Simulation summary

* In2O3 (C2/m): PBEsol volume 12.2 Å³ per atom [observed: In2O3 (R-3c): volume 12.61 Å³/atom (diffraction)]
* AlRuSr2O6 (Fm-3m), +0.5% isotropic strain within the (001) plane: r²SCAN (remark: not the ground state) volume 11.5 Å³ per atom
* SiGe (I212121): LDA volume 20.6 Å³ per atom
* AlGaBSb3 (C2221): LDA volume 24.0 Å³ per atom
* BiAgBa (P-6m2): SCAN volume 33.4 Å³ per atom [observed: BiAgBa (P63/mmc): volume 32.17 Å³/atom (293 K, diffraction)]
* HgTl2PbCl4 (C2/m): r²SCAN volume 31.1 Å³ per atom
* GeSiC (Imm2), +3% [100] uniaxial strain: HSE06 volume 14.4 Å³ per atom
* rock-salt TiC (Fm-3m): PET-MAD-S 1.6 (machine-learned potential) volume 10.3 Å³ per atom [observed: volume 10.13 Å³/atom (diffraction)]